First-principles data

Q: What does DFT-LDA give for BaCaF4 (space group P4/mmm) (+1% biaxial strain in the (001) plane)?
A: The cell volume per atom is 16 Å³/atom.

Task: estimate the BLYP+D3 result for Zn5C2Te (space group P-62m).
Answer: cell volume per atom 17 Å³/atom

Task: estimate the PBE+D3(BJ) result for LuNbP2I2 (space group Pm) (+3% biaxial strain in the (100) plane).
Answer: cell volume per atom 28 Å³/atom

Task: estimate the GGA-PBE result for CrMg2B6 (space group P6/mmm).
Answer: cell volume per atom 9 Å³/atom

Task: estimate the GGA-PBE result for GeSi11 (space group Cm).
Answer: cell volume per atom 21 Å³/atom

Task: estimate the GGA-PBEsol result for Sc2InGaO6 (space group Cm) (-1.2% biaxial strain in the (001) plane).
Answer: cell volume per atom 12 Å³/atom

Q: What does MS2 give for ScGaN2 (space group Pmmn)?
A: The cell volume per atom is 10 Å³/atom.

Q: What does GGA-PBE give for cubic BiAlO3?
A: The cell volume per atom is 11 Å³/atom.

Task: estimate the WC result for TaPb2ScO6 (space group P4/mmm) (starting from the P4/mmm structure).
Answer: cell volume per atom 13 Å³/atom

Q: What does LAK give for zirconium monosulfide (ZrS) (space group P6_3/mmc)?
A: The cell volume per atom is 18 Å³/atom.
Experiment gives ZrS (P4/nmm) a volume of 19.88 Å³/atom (diffraction).

Task: estimate the GGA-PBE result for ZnHgCdS3 (space group P3m1) (biaxially strained by -2% in the (0001) plane).
Answer: cell volume per atom 24 Å³/atom

Task: estimate the GGA-PBE result for SnMgAs2 (space group P3m1).
Answer: cell volume per atom 29 Å³/atom